Simulation summary

Compound, Space group, Case, Method, Remark, Result, experiment
LiGaF₄, "P4̄3m, no. 215", -, PET-MAD-S 1.6 (machine-learned potential), -, shear modulus (VRH average) 21.83 GPa; Young's modulus (Voigt–Reuss–Hill average) 57.00 GPa; C11 64.89 GPa; C12 40.85 GPa; C44 32.53 GPa; isotropic Poisson ratio (VRH) 0.306, -
PtSn₂S₆, "P3̄m1, no. 164", -, r2SCAN, doubtful: it includes the strain energy of another functional's geometry, heat of formation -0.5 eV atom⁻¹, -
hexagonal diamond Sn, P63/mmc, -, GFN1-xTB (tight binding), -, volume per atom 35 Å³ per atom, "Sn (I41/amd): volume 27.06 Å³/atom (298 K, diffraction)"
PtS₂, "P3̄m1, no. 164", -0.8% equibiaxial strain in (0001), PBE+D3(BJ), without LO-TO splitting, highest Γ-point phonon frequency 334 cm-1, "PtS2 (P-3m1): highest zone-centre phonon 343 cm⁻¹ (film, Raman)"
SnGe₂Te₃, "P4/mmm, no. 123", -, PET-OMat-S (machine-learned potential), -, heat of formation -0.1 eV atom⁻¹, -
MgCdZnO3, P3m1, +1.5% uniaxial strain along [0001], PBE+D3, -, energy difference ΔE with respect to the unstrained lattice 1.378 meV/atom; tension-positive uniaxial stress 2.159 GPa, -
K3Sb2Cl9, P321, -3% biaxial strain in the (0001) plane, r2SCAN, -, electron effective mass 0.97 m_e, -
rock-salt InAs, Fm-3m, -, SCAN, -, D(E) averaged from about 0.2 eV below to about 0.2 eV above EF 0.532 states/eV per atom; mean Fermi speed 8.555 10⁵ m/s, -
MgPbSSe, "R3m, no. 160", -, rSCAN, -, electron effective mass 0.30 m_e, -
tetragonal Ru₂Si₃, "P4̄c2, no. 116", under uniaxial strain of -4.5% in the [001] direction, PBEsol, -, computed band gap 0.2 eV, "unstrained Ru2Si3 (tetragonal (high-temperature), P-4c2): band gap 0.44 eV (high-temperature phase, from resistivity, resistivity vs temperature)"
InGa₂N₃, "P6₃mc, no. 186", under uniaxial strain of +1% in the [112̄0] direction, r2SCAN, -, unit-cell edge length a 3.303 Å; lattice parameter c 16.22 Å; crystal density 6.378 g cm⁻³; mean nearest-neighbour (NN) spacing 1.975 Å; minimum distance from Ga to its nearest neighbors 1.928 Å; longest Ga–neighbour distance in the first coordination sphere 2.010 Å, -
CdI2-type MgI₂, -, -1% equibiaxial strain in (0001), HSE06, -, computed Eg (direct) 4.851 eV, -